crystal & symmetry & system & theory & remark & result & observed \\
\hline
cubic Co$_3$Cr$_4$NaO$_{12}$ & Im$\bar{3}$, No. 204 & - & PBE+U & - & lattice constant a 7.364 Å & - \\
rhombohedral Co$_3$SeSn$_2$Te & R3m, No. 160 & (10$\bar{1}$0) biaxial strain, ε = -3% & PBEsol & - & lattice constant c 13.69 Å; density 8.998 g/cm³; mean distance to the nearest neighbour 2.379 Å; shortest distance from Te to its first shell of neighbours 2.387 Å; longest distance from Te to its first shell of neighbours 2.390 Å; strain normal to the (10-10) plane 2.785 % & - \\
SnGeSb$_4$Te$_8$ & - & 2D form, under an in-plane biaxial strain of +2% & HSE06 & - & computed smallest direct gap 0.956 eV & - \\
trigonal ordered MoS$_{0.25}$Se$_{1.75}$ & P3m1, No. 156 & - & PET-MAD-S 1.6+D3(BJ) (machine-learned potential) & - & volume 20.3 Å³ per atom & - \\
cubic ordered GaAs$_{0.75}$P$_{0.25}$ & P$\bar{4}$3m, No. 215 & at the lattice parameters of In$_4$As$_3$P & PBE & doubtful & lowest optical phonon at the zone centre (negative if imaginary) 82.62 cm⁻¹ & - \\
trigonal Ti$_2$Te$_3$ & P$\bar{3}$1c, No. 163 & - & PET-OMat-S (machine-learned potential) & - & volume 25.6 Å³ per atom & - \\
monoclinic Mo$_2$WTa & P2/m, No. 10 & (001) biaxial strain, ε = +2% & PBE & doubtful & energy relative to the unstrained cell 16.46 meV/atom & - \\
trigonal Mg$_3$SeTe$_2$ & P3m1, No. 156 & - & r²SCAN & - & bulk modulus 40 GPa & - \\
cubic AsTe & Fm$\bar{3}$m, No. 225 & - & PBEsol & - & lattice constant a 5.836 Å; density 6.766 g/cm³; mean distance to the nearest neighbour 2.918 Å; shortest distance from As to its first shell of neighbours 2.918 Å; longest distance from As to its first shell of neighbours 2.918 Å & - \\
trigonal ZnCd$_5$S$_2$Se$_4$ & P3m1, No. 156 & - & PBEsol & - & hole mass (harmonic mean over directions) 0.233 m_e & - \\
cubic TiSnBa$_2$O$_6$ & Fm$\bar{3}$m, No. 225 & - & r²SCAN & - & volume 13.5 Å³ per atom & - \\
orthorhombic AlIn$_2$N$_3$ & Imm2, No. 44 & -3.6% [001] uniaxial strain & SevenNet-l3i5+D3(BJ) (machine-learned potential) & - & energy relative to the unstrained cell 4.953 meV/atom; uniaxial stress, positive in tension -3.078 GPa & - \\
orthorhombic Ni$_2$FeRe & Pmmm, No. 47 & - & MACE-MPA-0 (machine-learned potential) & not the ground state & shear modulus (Hill average) 106.1 GPa; Young's modulus (Hill average) 274.5 GPa; highest zone-centre vibration of the computed cell 251.0 cm⁻¹; Poisson's ratio (Hill average) 0.294; longitudinal speed of sound in a polycrystal 5.438 km/s; transverse speed of sound in a polycrystal 2.938 km/s & - \\
cubic MoHfEuKO$_6$ & F$\bar{4}$3m, No. 216 & - & PBE+U & - & computed band gap 0.00 eV & - \\
tetragonal ordered Hf$_{0.5}$Zr$_{0.5}$O$_2$ & I4$_1$/a, No. 88 & - & WC & - & computed smallest direct gap 4.292 eV & - \\
MgGeN2 & P3m1 & - & PET-OMat-S (machine-learned potential) & - & elastic constant C44 56.97 GPa & - \\
trigonal hafnium silicate & P$\bar{3}$m1, No. 164 & - & r²SCAN & - & volume 22.1 Å³ per atom & HfSiO4 (I41/amd): volume = 10.73 Å³/atom (diffraction) \\
rhombohedral Ge$_7$C$_5$ & R3, No. 146 & - & LDA & - & hole mass (harmonic mean over directions) 0.289 m_e & - \\
trigonal Bi$_4$CdTe$_7$ & P$\bar{3}$m1, No. 164 & - & GFN1-xTB (tight binding) & without LO-TO splitting & highest zone-center phonon 184 cm⁻¹ & - \\
wurtzite aluminum antimonide & - & - & GW (G0W0 from PBE) & - & computed smallest direct gap 1.710 eV & AlSb (zincblende, F-43m): smallest direct gap = 2.22 eV (298 K, electroreflectance) \\
hexagonal ordered In$_{0.5}$Ga$_{0.5}$Te & P$\bar{6}$m2, No. 187 & - & PBE0@PBE & - & computed band gap 1.38 eV & - \\
InSb & Pmmn & +1% biaxial strain in the (100) plane, other dimensions held & revPBE+D3(BJ) & - & density of states within about 0.2 eV of the Fermi level 0.591 states/eV per atom; mean Fermi velocity 8.163 10⁵ m/s; energy relative to the unstrained cell 2.135 meV/atom; mean in-plane stress, positive in tension 0.968 GPa & - \\
MgCuSSe & P3m1 & - & PBE & - & formation energy -0.70 eV per atom & - \\
rhombohedral ZnCu & R$\bar{3}$m, No. 166 & - & PBEsol & - & density of states within about 0.2 eV of the Fermi level 0.273 states/eV per atom & - \\
low cristobalite (silica) & - & -1.5% [001] uniaxial strain & non-SCC DFTB (tight binding) & - & energy relative to the unstrained cell 0.350 meV/atom; uniaxial stress, positive in tension -0.551 GPa & - \\
rhombohedral ZrHf$_2$S$_6$ & R$\bar{3}$, No. 148 & (0001) biaxial strain, ε = +2.25% & GW (G0W0 from PBEsol) & - & computed smallest direct gap 2.523 eV & - \\
orthorhombic ordered AlP$_{0.25}$As$_{0.75}$ & Pmm2, No. 25 & - & PBEsol & - & formation energy -0.46 eV per atom & - \\
monoclinic ordered WSe$_{0.25}$S$_{1.75}$ & Cm, No. 8 & (100) biaxial strain, ε = -3.6% & PBE+D3(BJ) & - & volume 16.7 Å³ per atom & - \\
monoclinic Au$_6$AgRbS$_4$ & Cm, No. 8 & -2% [010] uniaxial strain & PBE & doubtful & hole mass (harmonic mean over directions) 0.646 m_e & - \\
tetragonal Ga$_2$PdPt & P4/mmm, No. 123 & - & PBEsol & - & formation energy -0.58 eV per atom & - \\
monoclinic ordered CdS$_{0.75}$Se$_{0.25}$ & C2/m, No. 12 & (001) biaxial strain, ε = -1.5% & PBE & - & volume 21.2 Å³ per atom & - \\
zinc-blende GaAs & F-43m & - & PBE & - & shear modulus (Hill average) 39.77 GPa; Young's modulus (Hill average) 97.53 GPa; elastic constant C11 97.43 GPa; elastic constant C12 40.29 GPa; elastic constant C44 49.64 GPa; Poisson's ratio (Hill average) 0.226 & shear modulus = 48.8 GPa (zincblende, isotropic polycrystal average), Young's modulus = 116 GPa, C11 = 118.8 GPa (single crystal, 300 K), C12 = 53.72 GPa (β-ZnS type, single crystal, 298 K), C44 = 59.5 GPa (cubic), Poisson's ratio = 0.29 (sphalerite) \\